At the HSE06 level, Cu4As6N12O (space group I-43m) (at 9 GPa) shows a computed band gap of 0.00 eV. According to PBEsol, LaPtPd2Ga2 intermetallic (space group #65) ((010) in-plane biaxial strain of -2.4%) has a computed band gap of 0.00 eV. According to HSE06@PBE, antifluorite potassium hexachlorostannate ((001) in-plane biaxial strain of +1%) has a computed band gap of 3.77 eV. At the M06 level, Zn3Cd2Se3Te2 (space group #160) shows a computed band gap of 1.22 eV. In the lab, Sr2FeTaO6 (alloy, Pnma) shows a band gap of 2.08 eV (nanostructure, diffuse reflectance). According to PBEsol+DMFT, Sr2FeTaO6 (strontium iron tantalum oxide) (space group #123) ((001) biaxial strain, ε∥ = +3%, ε⊥ = 0) has a computed band gap of 0.00 eV. According to LDA, MoPt3 intermetallic (space group #59) has a computed band gap of 0.00 eV. According to HSE06, WMnSe4 (space group C2/m) has a computed band gap of 0.00 eV. According to r²SCAN+SOC, CaPb3Ge2O8 (space group C2) (+0.5% uniaxial strain along [010]) has a computed band gap of 3.08 eV. At the r2SCAN level, LuGa2Al2 intermetallic (space group #139) ((001) in-plane biaxial strain of +2%) shows a computed band gap of 0.00 eV. At the HISS+SOC level, Cu6Ga intermetallic (space group #166) (in the Cu6Pb lattice) (remark: doubtful: it relaxed to a cell whose proportions differ from the given one's by over 8%) shows a computed band gap of 0.00 eV. According to PBEsol+DMFT, LaNiO2 (space group R-3m) has a computed band gap of 2.26 eV. According to HSE06+D3(BJ), C14H22CuN4 (space group #2) (at 1 GPa) (remark: doubtful: the cell isn't fully relaxed) has a computed band gap of 3.23 eV. When SrTiO3 (Pm-3m) is measured, the band gap is 3.26 eV (perovskite). At the SOGGA11-X level, cubic strontium titanate shows a computed band gap of 5.49 eV. According to r²SCAN+D3(BJ), Bi4Se3Te3 (space group R3m) (+1.6% uniaxial strain along [11-20]) has a computed band gap of 0.40 eV. According to BEEF-vdW, BaRhPb3 intermetallic (space group #107) has a computed band gap of 0.00 eV. At the PBEsol level, Ba3Tl2O6 (space group I4/mmm) (on the lattice of Ba3In2O6) shows a computed band gap of 0.00 eV. Experiment gives unstrained Cu (Fm-3m) a band gap of 0 eV (a metal, no gap). According to sX-LDA, hcp copper ((0001) in-plane biaxial strain of +4.5%) has a computed band gap of 0.00 eV. According to LDA, Ti4Fe5Ga (space group P4/mmm) has a computed band gap of 0.00 eV. At the HSE06 level, Y5Ti3N8 (space group R-3m) (C2/m order with 50% unlike pairs) shows a computed band gap of 0.00 eV. According to mBJ, C7H10O5 (space group #1) (at 4 GPa) has a computed band gap of 6.58 eV. At the PBEsol level, MoCo7 intermetallic (space group #47) shows a computed band gap of 0.00 eV. At the PBEsol level, Lu4Sb2BiAs (space group #160) (R3m-ordered, unlike-pair fraction 30%) shows a computed band gap of 0.00 eV. According to AM05, Cu4Sc2SiGeC2 (space group #38) has a computed band gap of 0.00 eV. As measured, LaScO3 (Pnma) has a band gap of 6.0 eV (onset of optical conductivity). At the B1WC level, lanthanum scandate (LaScO3) (space group #74) shows a computed band gap of 5.41 eV.